Computed values

PET-OMat-S (machine-learned potential) gives Ba2LaNbO6 [Fm-3m, no. 225] a lowest optical phonon at the zone centre (negative if imaginary) of -133.2 cm⁻¹.
MACE-MPA-0 (machine-learned potential) predicts that Ge2PdPt3Si2 [Pm, no. 6] ((001) in-plane biaxial strain of -2.4%) has an energy relative to the unstrained cell of 11.91 meV/atom and a mean in-plane stress, positive in tension of -5.107 GPa.
revPBE gives Hg2ZnTe3 [C2] an electron effective mass of 0.24 electron masses.
PBE+D3(BJ) predicts that GeSSe3Sn [P3m1, no. 156] has a shear modulus (Hill average) of 20.59 GPa, a Young's modulus (Hill average) of 52.06 GPa, an elastic constant C11 of 115.2 GPa, an elastic constant C12 of 34.86 GPa, an elastic constant C13 of 17.23 GPa and an elastic constant C33 of 32.09 GPa.
r²SCAN gives AgBiO2 [R-3m] a formation energy of -0.65 eV per atom.
GGA-PBEsol gives 8H-ZnS [P63mc] (at 4 GPa) a hole mass (harmonic mean over directions) of 0.396 m_e. Measurements on ZnS (phase not stated) at ambient pressure find a hole mass of 0.59 m_e.
r²SCAN predicts that Al3CuTi2 [Cm, no. 8] ((010) in-plane biaxial strain of +0.75%) has a longest distance from Ti to its first shell of neighbours of 2.988 Å and a strain normal to the (010) plane of -0.762 %.
GLLB-SC predicts that bulk Janus 3R-MoSSe ((0001) in-plane biaxial strain of -2%) has an electron effective mass of 0.50 electron masses.
GGA-PBE predicts that Ge3N8Zr3 [R3, no. 146] has a volume of 13.8 Å³ per atom.
LDA gives MgO8Sn7 [I4mm, no. 107] a volume of 17.0 Å³ per atom.
r²SCAN gives MoP [P-6m2] (+2% biaxial strain in the (10-10) plane, other dimensions held) a density of states within about 0.2 eV of the Fermi level of 0.388 states/eV per atom, a mean Fermi velocity of 6.172 10⁵ m/s, an energy relative to the unstrained cell of 19.65 meV/atom and a mean in-plane stress, positive in tension of 10.68 GPa.
PET-OMat-S (machine-learned potential) gives BIr3Li3Ti2 [R3m, no. 160] a bulk modulus of 141 GPa.
GGA-PBE gives GeSc2SiV2 [P4mm, no. 99] ([100] axis strained uniaxially by -2%) a volume of 16.9 Å³ per atom.
GW (G0W0@PBE) predicts that rock-salt FNa has a calculated band gap of 10.84 eV. When it is measured, the band gap is 11.5 eV.
GGA-PBE gives tetragonal WSi2 [I4/mmm] a density of states within about 0.2 eV of the Fermi level of 0.090 states/eV per atom.
GFN1-xTB (tight binding) predicts that ordered PbSe0.6Te0.4 [C2/m, no. 12] ((0001) in-plane biaxial strain of -1.6%) has an energy relative to the unstrained cell of 3.790 meV/atom and a mean in-plane stress, positive in tension of -1.373 GPa.